Calculated properties

Crystal & Space group & System & lab value & Method & Remark & Result \\
\hline
SnB$_2$TiO$_6$ & R$\bar{3}$, no. 148 & bismuth-on-titanium substitution, substituted fraction x = 1/4 & - & DFT-HSE06 & - & net spin moment of the cell 1 μB; largest spin moment on one atom 0.216 μB \\
Mo$_2$RuTe$_4$ (100) surface & P$\bar{1}$, no. 2 & 13.8 Å slab & - & PET-OMAD-S (machine-learned potential) & - & surface energy 0.28 J/m² \\
BaCu$_2$O$_4$ & I4$_1$/a, no. 88 & neutral oxygen-site vacancy, 28 atoms per supercell, pure elements as reference & - & SevenNet-l3i5 (machine-learned potential) & - & defect formation energy 1.23 eV \\
PtNiCu2 & P4mm & - & - & DFT-PBEsol & doubtful & spin polarisation near the Fermi level -15.26 %; largest spin moment on one atom 0.262 μB \\
RhCu$_2$In & P4/mmm, no. 123 & ruthenium-on-rhodium substitution, substituted fraction x = 1/8 & - & DFT-HSE06 & - & density of states within about 0.4 eV of the Fermi level 0.211 states/eV per atom \\
Sc$_3$ZnO & P6$_3$/m, no. 176 & - & - & DFT-r2SCAN & - & density of states within about 0.4 eV of the Fermi level 0.776 states/eV per atom \\
MgY$_2$Sc & P4mm, no. 99 & - & - & DFT-PBEsol & - & lowest optical phonon at the zone centre (negative if imaginary) 100.1 cm⁻¹ \\
MgAuIn (110) surface & F$\bar{4}$3m, no. 216 & 4.5 Å slab & - & DFT-HSE06 & - & density of states within about 0.2 eV of the Fermi level 0.551 states/eV per atom \\
Ag2CuSiS4 & I-4 & Sb substituting for Si, 1 in 4 & - & DFT-r2SCAN & - & substitution energy 1.64 eV \\
AlAsO$_4$ & P2$_1$, no. 4 & - & - & DFT-r2SCAN & - & mean electron mass 0.55 electron masses \\
FeCoNi6 & Fm-3m & - & - & DFT-PBEsol & - & elastic Debye temperature 531.9 K \\
RuCo2Cu4Au2 & Immm & - & - & DFT-HSE06 & - & calculated band gap 0.00 eV \\
Mg$_6$AuBi$_2$ & P$\bar{6}$2m, no. 189 & neutral magnesium on the bismuth site, cell size N$_{atoms}$ = 27 & - & DFT-PBEsol & - & density of states within about 0.4 eV of the Fermi level 0.310 states/eV per atom \\
In4Al3P4As3 & P1 & neutral As vacancy (next to 3 Al and 1 In), 28-atom cell, from the pure elements & - & DFT-PBEsol & - & defect formation energy 3.59 eV \\
Ti$_3$B$_4$ & C2/m, no. 12 & tin-on-titanium substitution (7-fold site), substituted fraction x = 1/15 & - & DFT-r2SCAN & - & substitution energy 3.88 eV \\
M-YTaO$_4$ & C2/c, no. 15 & cerium-on-yttrium substitution, substituted fraction x = 1/4 & undoped YTaO4 (C2/c): band gap = 5.0 eV (transmittance) & DFT-PBEsol & - & calculated widest gap near the Fermi level 3.579 eV; calculated gap between filled and empty levels 0.000 eV \\